DFT results

Within DFT (PBE), Sc5GaN6 [C2/m] (lattice fixed to that of Sc5InN6) is found to have a CBM effective mass of 0.30 m_e.
AlB3N4 [P-6m2] was studied in rev-vdW-DF2, where its volume per atom equals 10.7 Å³/atom.
HFeSe2 [Pnnm] (+1.6% biaxial strain in the (001) plane) was studied in PET-OMat-S (machine-learned potential), where its strain energy equals 4.729 meV atom⁻¹ and its average in-plane normal stress (+ tensile, − compressive) equals 3.170 GPa.
Within MACE-MPA-0+D3(BJ) (machine-learned potential), WMoSe2Te2 [P3m1] (-2.4% strain along [1-100], no Poisson relaxation) is found to have a strain energy of 5.702 meV atom⁻¹ and a uniaxial stress σ (positive in tension) of -3.443 GPa.
Within DFT (PBE), Tb2Ni2Cd [P4/mbm] is found to have a unit cell dimension a of 7.330 Å and a c-axis length of 3.738 Å.
VSSe [P3m1] was studied in r2SCAN+rVV10 (remark: doubtful), where its near-Fermi-level density of states (DOS, window half-width ≈ 0.2 eV) equals 0.379 states/eV per atom and its largest local spin magnetic moment μ_spin equals 1.086 μ_B.
Within DFT (PBE), Mg2CdZnO4 [R3m] is found to have an orientationally averaged effective hole mass (harmonic average) of 1.154 m_e.
Within r2SCAN meta-GGA, MgAgAs-type LuPtSb (remark: without LO-TO splitting) is found to have a top zone-centre optical mode of 147 cm-1.
Sr5In4Al [P4/mmm] was studied in DFT (PBEsol), where its near-Fermi-level density of states (DOS, window half-width ≈ 0.2 eV) equals 0.554 states/eV per atom, its shear modulus (VRH average) equals 20.01 GPa, its VRH Young's modulus equals 49.89 GPa, its elastic stiffness c11 equals 45.29 GPa, its elastic stiffness c12 equals 27.82 GPa and its elastic stiffness c13 equals 26.06 GPa.
Within DFT (PBE), VNbCN [P3m1] ((11-20)-plane biaxial strain: +3%) is found to have a unit cell dimension a of 3.002 Å, a c-axis length of 5.428 Å, a mass density of 6.820 g/cm^3, an average nearest-neighbor distance of 2.134 Å, a minimum first-shell distance around Nb of 2.206 Å and a longest Nb–neighbour distance in the first coordination sphere of 2.258 Å.
Nb6GaPb [Pm-3] was studied in DFT (PBE), where its ΔH_f equals -0.03 eV atom⁻¹.
CdZnO2 [R3m] ((11-20)-plane biaxial strain: -1%) was studied in PBE+D4, where its strain energy equals 1.313 meV atom⁻¹ and its average in-plane normal stress (+ tensile, − compressive) equals -1.458 GPa.
WSiC2 [P63mc] (+3% biaxial strain in the (0001) plane) was studied in r2SCAN meta-GGA, where its near-Fermi-level density of states (DOS, window half-width ≈ 0.2 eV) equals 0.452 states/eV per atom, its strain energy equals 29.88 meV atom⁻¹ and its average in-plane normal stress (+ tensile, − compressive) equals 12.98 GPa.
CoAg3Cu2 [P4mm] was studied in DFT (PBE), where its unit cell dimension a equals 2.807 Å, its c-axis length equals 11.23 Å, its mass density equals 9.562 g/cm^3, its average nearest-neighbor distance equals 2.632 Å, its minimum first-shell distance around Co equals 2.492 Å and its longest Co–neighbour distance in the first coordination sphere equals 3.048 Å.
Within DFT (PBEsol), B2 WMo (initial structure: CsCl type) is found to have a near-Fermi-level density of states (DOS, window half-width ≈ 0.2 eV) of 0.539 states/eV per atom, a shear modulus (VRH average) of 142.9 GPa, a VRH Young's modulus of 370.1 GPa, an elastic stiffness c11 of 521.6 GPa, an elastic stiffness c12 of 190.9 GPa and an elastic stiffness c44 of 129.6 GPa.
Within DFT (PBE), orthorhombic ZnSiN2 is found to have a unit cell dimension a of 5.282 Å, a lattice parameter b of 6.305 Å, a c-axis length of 5.069 Å, a mass density of 4.779 g/cm^3 and an average nearest-neighbor distance of 1.827 Å. Experimentally, ZnSiN2 (Pna21) has a = 5.246, b = 6.28, c = 5.022 Å (powder XRD, on the paper's own axes).